| Formula | Space group | System | experimental value | Method | Remark | Result |
|---|---|---|---|---|---|---|
| monoclinic Ag₅Ti₂F₁₃ | C2/m, monoclinic | +0.5% biaxial strain parallel to (001) | - | RPBE | - | calculated band gap 1.86 eV |
| trigonal TaZr₂SnSe₃S₅ | P3m1, trigonal | constrained to the TaMo₂SnSe₃S₅ lattice | - | PBE+D3(BJ) | - | density of states within about 0.4 eV of the Fermi level 0.499 states/eV per atom |
| NbZr3O8 | R-3m | - | - | rSCAN | doubtful | density of states within about 0.4 eV of the Fermi level 0.319 states/eV per atom |
| tetragonal In₂AsP | P4̄m2, tetragonal | +1% strain applied along the [001] axis | - | GFN1-xTB (tight binding) | - | energy relative to the unstrained cell 0.314 meV/atom; uniaxial stress, positive in tension 0.375 GPa |
| monoclinic La₂YLuO₆ | Pm, monoclinic | constrained to the La₂YScO₆ lattice | - | PBE | doubtful | mean distance from the Lu site to its 5 nearest neighbours 2.151 Å |
| monoclinic Ge₃Si₃N₈ | C2, monoclinic | - | - | PET-OMAD-S (machine-learned potential) | - | lowest optical phonon at the zone centre (negative if imaginary) 176.9 cm⁻¹ |
| monoclinic GaAl₂N₃ | Cm, monoclinic | -1.2% strain applied along the [100] axis | - | SevenNet-l3i5 (machine-learned potential) | - | volume 10.9 Å³ per atom |
| monoclinic V₂WTiO₈ | Pm, monoclinic | - | - | PBE | - | density of states within about 0.4 eV of the Fermi level 0.388 states/eV per atom; spin polarisation near the Fermi level 69.21 % |
| trigonal GaAl₂ | P3̄m1, trigonal | - | - | SCAN | - | calculated band gap 0.00 eV |
| monoclinic hafnium dioxide | P2₁/c, monoclinic | - | smallest direct gap = 5.61 eV (monoclinic, powder, 300 K, diffuse reflectance) | HSE06@PBE | - | calculated smallest direct gap 5.991 eV |
| monoclinic BaCaAl₇Ga | P2, monoclinic | -1% biaxial strain parallel to (010) | - | PBE | - | lattice constant a 6.262 Å; lattice constant b 6.406 Å; lattice constant c 6.365 Å; density 3.246 g/cm³; mean distance to the nearest neighbour 2.786 Å; shortest distance from Ca to its first shell of neighbours 3.368 Å |
| trigonal Sn₂C₅Si | P3m1, trigonal | - | - | PBEsol | - | calculated band gap 0.00 eV |
| rhombohedral GeBiSbTe₄ | R3m, rhombohedral | -2% biaxial strain parallel to (0001) | - | PBEsol | - | volume 29.3 Å³ per atom |
| monoclinic FeCo₂NiB₄ | Pm, monoclinic | - | - | r2SCAN | doubtful: it includes the strain energy of another functional's geometry | energy of formation -0.24 eV per atom |
| YbMg2Bi2 | P-3m1 | +1.2% biaxial strain in the (0001) plane | unstrained YbMg2Bi2 (P-3m1): volume = 29.57 Å³/atom (173 K, diffraction) | SevenNet-0 (machine-learned potential) | - | volume 31.1 Å³ per atom |
| tetragonal Cs₂Pb₂Cl₃Br₃ | P4mm, tetragonal | under 2 GPa pressure | CsPbBr1.5Cl1.5 (alloy, Pnma) at ambient pressure: band gap = 2.72 eV | PBEsol+D3(BJ) | - | calculated smallest direct gap 1.864 eV |